DFT results

1. cubic perovskite CsCdBr3 in Pm-3m: PBE+D3(BJ)+SOC electron effective mass 0.15 m₀
2. cubic perovskite MgKF<sub>3</sub>: MACE-MPA-0+D3(BJ) (machine-learned potential) (remark: without LO-TO splitting) highest optical phonon frequency at Γ 464 cm⁻¹ [expt.: highest zone-centre phonon 498 cm⁻¹ (cubic perovskite, highest of three infrared-active f1u modes, infrared absorption)]
3. tetragonal ZnCd<sub>2</sub>Te<sub>3</sub> in I-4m2, tetragonal: HSE06@PBE calculated min. direct gap 1.610 eV
4. alpha-Pt<sub>2</sub>Si, -1.5% (001) biaxial strain: PBEsol average volume per atom 15.1 A^3/atom [expt.: unstrained Pt2Si (I4/mmm): volume 15.49 Å³/atom (diffraction)]
5. β-SiC, -2.4% (001) biaxial strain: PBEsol+D3(BJ) calculated VBM–CBM gap 1.01 eV [expt.: unstrained SiC (3C, F-43m): band gap 2.3 eV (indirect)]
6. alpha-CaF<sub>2</sub>, +2% biaxial strain in (111), no Poisson relaxation: GW (G0W0 from PBE) calculated min. direct gap 10.66 eV [expt.: unstrained CaF2 (Fm-3m): smallest direct gap 12.1 eV (far-UV reflectance)]
7. trigonal Mg<sub>2</sub>CaAs<sub>2</sub> in P-3m1, trigonal, at 4 GPa: PET-OMat-S (machine-learned potential) direction-averaged lattice contribution to the thermal conductivity at 300 K 7.639 W/mK, phonon thermal conductivity perpendicular to the c-axis at 300 K 7.772 W/mK, phonon thermal conductivity along the c-axis at 300 K 7.372 W/mK, isotropic average of the lattice thermal conductivity tensor at 300 K in the absence of isotopic disorder 7.727 W/mK
8. tetragonal NbTiHf<sub>2</sub>N<sub>4</sub> in I-4m2, tetragonal: r²SCAN density of states within about 0.2 eV of the Fermi energy 0.413 states/eV per atom
9. alpha-Ti in P63/mmc, at 3 GPa: PBEsol intrinsic resistivity at 300 K 49.3 μΩ-cm [expt.: Ti (hcp, P63/mmc) at ambient pressure: resistivity 43.5 μΩ cm (298 K)]
10. rhombohedral TiSiC<sub>2</sub> in R3m, rhombohedral, +0.75% (0001) biaxial strain: PBE average volume per atom 12.0 A^3/atom
11. dolomite CaMgC2O6 in R-3: HSE06@PBE calculated VBM–CBM gap 7.27 eV
12. monoclinic In<sub>2</sub>AlCu<sub>3</sub>O<sub>6</sub> in C2/m, monoclinic: PET-OMAD-S (machine-learned potential) average volume per atom 12.3 A^3/atom
13. CuAu-ordered AlGaAs<sub>2</sub>, -3.6% axial strain in the [001] direction: PBE+D3(BJ) energy relative to the unstrained structure 6.701 meV per atom, longitudinal stress in uniaxial tension (+) or compression (−) -2.479 GPa
14. NaCl-type SrS: PBEsol cell length a 5.976 Å, density 3.724 g/cc, nearest-neighbor distance averaged over all atoms 2.988 Å, smallest first-neighbour distance of strontium 2.988 Å, maximum distance from Sr to its first-shell neighbors 2.988 Å [expt.: a = 6.01 Å (rock salt), density 3.7 g/cm³ (NaCl type)]
15. tetragonal ZnCa<sub>2</sub>N<sub>2</sub> in I4/mmm, tetragonal: PBE0@PBE calculated min. direct gap 2.706 eV [expt.: smallest direct gap 1.9 eV (crystalline ZnCa2N2, powder)]
16. fluorite-type Ga<sub>2</sub>Pt, +2.25% [110]/[001] shear strain: PBE+SOC density of states within about 0.2 eV of the Fermi energy 0.381 states/eV per atom, Fermi velocity averaged over the Fermi surface 10.03 10⁵ m/s
17. tetragonal W<sub>2</sub>Ti in I4/mmm, tetragonal: r²SCAN elastic stiffness c13 162.0 GPa, elastic stiffness c33 333.8 GPa, elastic stiffness c44 30.36 GPa, direction-averaged Drude plasma frequency 6.097 eV, intraband plasma energy for polarisation parallel to the basal plane 6.806 eV, c-axis Drude plasma frequency 4.344 eV
18. B1 ScSe: PET-OMAD-S (machine-learned potential) Hill-averaged Poisson ratio 0.309, longitudinal sound velocity v<sub>l</sub> (polycrystalline) 5.375 km s⁻¹, transverse wave speed c<sub>T</sub> in a polycrystalline solid 2.826 km s⁻¹, θ<sub>D</sub> from elastic constants 348.7 K
19. trigonal RuTaCN in P3m1, trigonal: PBEsol (remark: without LO-TO splitting) highest optical phonon frequency at Γ 667 cm⁻¹
20. zinc-blende ZnS, +1.5% (001) biaxial strain: TPSS direction-averaged hole mass m<sub>h</sub> (harmonic mean) 0.408 m₀, energy relative to the unstrained structure 0.510 meV per atom, mean biaxial stress (tension positive) 1.208 GPa [expt.: unstrained ZnS (zincblende, F-43m): hole mass 0.59 m_e (300 K)]
21. MgAgAs-type SnAuSc, at 1 GPa: PBEsol (remark: doubtful: the gap is so narrow that the bands may be crossed or inverted) calculated VBM–CBM gap 0.14 eV
22. tetragonal AlB<sub>2</sub>P<sub>2</sub>As in I-4m2, tetragonal: PBE average volume per atom 15.3 A^3/atom
23. tetragonal Sn<sub>2</sub>Ni<sub>2</sub>ZrHf in P-4m2, tetragonal: TPSS (remark: doubtful: it includes the strain energy of another functional's geometry) mixing energy relative to HfNiSn and ZrNiSn in the F-43m structure 0.309 meV per atom
24. C15 Ni<sub>2</sub>Y: LDA K<sub>0</sub> 147 GPa
25. white tin (Sn), +3% (001) biaxial strain: PBEsol cell length a 6.000 Å, unit-cell edge length c 3.111 Å, density 7.040 g/cc, nearest-neighbor distance averaged over all atoms 3.099 Å, smallest first-neighbour distance of tin 3.099 Å, maximum distance from Sn to its first-shell neighbors 3.111 Å [expt.: unstrained Sn (tetragonal, I41/amd): a = 5.83, c = 3.18 Å (298 K); unstrained Sn (white, I41/amd): density 7.304 g/cm³ (293.15 K)]
26. famatinite Cu<sub>3</sub>SbS<sub>4</sub>, at 8 GPa: PBEsol density of states within about 0.2 eV of the Fermi energy 0.177 states/eV per atom
27. hcp Cd in P6<sub>3</sub>/mmc, hexagonal: r²SCAN lowest optical phonon frequency at Γ (imaginary shown as negative) 36.50 cm⁻¹
28. SrIr2 in Fd-3m, +1.5% biaxial strain in the (001) plane: PBEsol ρ<sub>0λ</sub> along c 11.54 10⁻¹⁶ Ω m², energy relative to the unstrained structure 5.328 meV per atom, mean biaxial stress (tension positive) 3.099 GPa
29. rhombohedral AlBNAs in R3m, rhombohedral, -3% axial strain in the [0001] direction: SCAN energy relative to the unstrained structure 13.36 meV per atom, longitudinal stress in uniaxial tension (+) or compression (−) -11.57 GPa
30. cubic antiperovskite K<sub>3</sub>IO: PBEsol average volume per atom 29.2 A^3/atom [expt.: volume 29.49 Å³/atom (diffraction)]
31. alpha-Ta2C in P-3m1, at 9 GPa: r²SCAN (remark: doubtful) c-axis Drude plasma frequency 4.182 eV
32. CdSnSSe in R3m, on the lattice of PbSnSSe: LDA calculated min. direct gap 0.426 eV